1. wurtzite BeO (P63mc), +3.6% shear strain between [11-20] and [0001]: r²SCAN (remark: without LO-TO splitting) highest zone-center phonon 892 cm-1 [lab value: unstrained BeO (bromellite, P63mc): highest zone-centre phonon 1097 cm⁻¹ (Raman)]
2. LiLa2AuO2Se2 (P-4m2), +0.8% biaxial strain in the (001) plane: r2SCAN+D3(BJ)-ATM (remark: without LO-TO splitting) highest zone-center phonon 437 cm-1
3. SiF4 (I-43m), at 6 GPa: PET-OMat-S+D3(BJ) (machine-learned potential) (remark: without LO-TO splitting) highest zone-center phonon 950 cm-1
4. ordered FeSi<sub>0.5</sub>Ge<sub>0.5</sub> (P4/mmm, tetragonal): LDA (remark: without LO-TO splitting) highest zone-center phonon 354 cm-1
5. cadmium mercury selenide (Cd<sub>2</sub>HgSe<sub>3</sub>) (Cc, monoclinic), ε<sub>biax</sub> = -1.5% in the (001) plane: r²SCAN (remark: without LO-TO splitting) highest zone-center phonon 193 cm-1
6. intermetallic V<sub>3</sub>Mo<sub>5</sub> (P4/mmm, tetragonal): SevenNet-0 (machine-learned potential) (remark: without LO-TO splitting) highest zone-center phonon 223 cm-1
7. Cd2Zn2SeTe3 (P-4m2): BEEF-vdW (remark: without LO-TO splitting) highest zone-center phonon 186 cm-1
8. molybdenum disulfide (R-3m, rhombohedral), fixed HfS<sub>2</sub> cell: rVV10 (remark: doubtful; without LO-TO splitting) highest zone-center phonon 280 cm-1 [lab value: unstrained MoS2 (P63/mmc): highest zone-centre phonon 470 cm⁻¹ (300 K, infrared reflectivity)]
9. AgSeF6 (Fm-3m): HSE (remark: without LO-TO splitting) highest zone-center phonon 500 cm-1
10. Al<sub>2</sub>GaB<sub>2</sub>As<sub>5</sub> (R3m, rhombohedral): PET-MAD-S 1.6 (machine-learned potential) (remark: without LO-TO splitting) highest zone-center phonon 656 cm-1
11. Ba<sub>2</sub>Te<sub>2</sub>SeS (P1, triclinic), ε<sub>biax</sub> = +2.4% in the (001) plane: GGA-PBEsol (remark: without LO-TO splitting) highest zone-center phonon 231 cm-1
12. intermetallic TiPtZn (Cmcm, orthorhombic): SevenNet-l3i5 (machine-learned potential) (remark: without LO-TO splitting) highest zone-center phonon 238 cm-1
13. intermetallic RuRh<sub>3</sub> (Pmmm, orthorhombic): LDA (remark: without LO-TO splitting) highest zone-center phonon 238 cm-1
14. Pb2GeSn (P3m1): LDA (remark: without LO-TO splitting) highest zone-center phonon 188 cm-1
15. C<sub>2</sub>BrNO (P-1, triclinic), under 1.5 GPa: rVV10 (remark: without LO-TO splitting) highest zone-center phonon 2212 cm-1
16. Cd<sub>3</sub>As<sub>2</sub>O<sub>8</sub> (P-1, triclinic): MACE-MPA-0 (machine-learned potential) (remark: without LO-TO splitting) highest zone-center phonon 788 cm-1
17. CuGeSbTe (R3m, rhombohedral), fixed CuGeAsTe cell: SevenNet-0 (machine-learned potential) (remark: without LO-TO splitting) highest zone-center phonon 224 cm-1
18. CuTa2Sb3 (P-4m2): HSE (remark: without LO-TO splitting) highest zone-center phonon 202 cm-1
19. CaYPS (R3m): GGA-PBEsol (remark: without LO-TO splitting) highest zone-center phonon 297 cm-1
20. intermetallic Nb<sub>5</sub>Mo (Cmmm, orthorhombic): PET-OMat-S (machine-learned potential) (remark: without LO-TO splitting) highest zone-center phonon 234 cm-1
21. ZnHg3TeSe3 (Cm): Stillinger-Weber (force field) (remark: without LO-TO splitting) highest zone-center phonon 293 cm-1
22. Li2AlRhO4 (P2/m): r²SCAN (remark: without LO-TO splitting) highest zone-center phonon 636 cm-1
23. scandium rhodium telluride (ScRhTe) (F-43m, cubic), ε<sub>biax</sub> = +2.25% in the (001) plane: rev-vdW-DF2 (remark: without LO-TO splitting) highest zone-center phonon 221 cm-1
24. WMoGe2Si2 (Amm2): GGA-PBEsol (remark: without LO-TO splitting) highest zone-center phonon 377 cm-1
25. RhO<sub>2</sub>F<sub>6</sub> (P-1, triclinic): MACE-MPA-0+D3(BJ) (machine-learned potential) (remark: without LO-TO splitting) highest zone-center phonon 1610 cm-1
26. tin titanium telluride (Sn<sub>2</sub>TiTe<sub>6</sub>) (P-3m1, trigonal): rVV10 (remark: without LO-TO splitting) highest zone-center phonon 213 cm-1
27. SrBaPCl (P3m1): GGA-PBEsol (remark: without LO-TO splitting) highest zone-center phonon 239 cm-1
28. intermetallic HfAu<sub>2</sub>Al (P6<sub>3</sub>/mmc, hexagonal): PET-OMat-S (machine-learned potential) (remark: without LO-TO splitting) highest zone-center phonon 269 cm-1
29. LaTeO (I4/mmm, tetragonal): PET-OMAD-S+D3(BJ) (machine-learned potential) (remark: without LO-TO splitting) highest zone-center phonon 385 cm-1
30. CV<sub>2</sub> (P-3m1, trigonal), +1% uniaxial strain parallel to [0001]: HSE12 (remark: without LO-TO splitting) highest zone-center phonon 705 cm-1
31. ordered Sn<sub>0.3</sub>Si<sub>0.7</sub> (R3m, rhombohedral), fixed Ge<sub>3</sub>Si<sub>7</sub> cell: MACE-MPA-0 (machine-learned potential) (remark: without LO-TO splitting) highest zone-center phonon 541 cm-1
32. calcium silver gold arsenide (Ca<sub>4</sub>Ag<sub>3</sub>AuAs<sub>4</sub>) (Imm2, orthorhombic), fixed Ca<sub>4</sub>Ag<sub>3</sub>AuP<sub>4</sub> cell: GGA-PBEsol (remark: without LO-TO splitting) highest zone-center phonon 263 cm-1